First-principles data

Experimentally, CuTe (Pmmn) has a volume of 22.45 Å³/atom (diffraction). At the r²SCAN level, CuTe (cupric telluride) (space group R-3m) shows a mean atomic volume of 23.9 Å3/atom. According to PBEsol, barium osmium oxide (Ba2OsO6) (space group Fm-3m) has a mean atomic volume of 14.9 Å3/atom. At the PBEsol level, IrSi2 (space group C2/m) shows a mean atomic volume of 14.7 Å3/atom. According to r²SCAN, pyrite-type GeN2 (space group Pa-3) has a mean atomic volume of 8.5 Å3/atom. According to r²SCAN, Ti6Ta3Au4C6H (space group R3m) has a mean atomic volume of 12.7 Å3/atom. Experimentally, Cu2BaGeS4 (P31) has a volume of 21.65 Å³/atom (diffraction). According to r²SCAN, Cu2BaGeS4 (space group P3_121) has a mean atomic volume of 21.6 Å3/atom. At the r²SCAN level, TlZr2AsS2 (space group P-3m1) shows a mean atomic volume of 23.1 Å3/atom. According to r²SCAN, AlIn31CdCa15O64 (space group R3m) has a mean atomic volume of 14.2 Å3/atom. According to HSE06, ZnLaSbO (space group P4/nmm) has a mean atomic volume of 21.5 Å3/atom. At the r²SCAN level, Pd2AlGe2 (space group P-3m1) shows a mean atomic volume of 16.9 Å3/atom. At the r²SCAN level, CaScHf2ON3 (space group P4/nmm) shows a mean atomic volume of 11.9 Å3/atom. At the r²SCAN level, Li2MnC (space group P6/mmm) shows a mean atomic volume of 12.4 Å3/atom.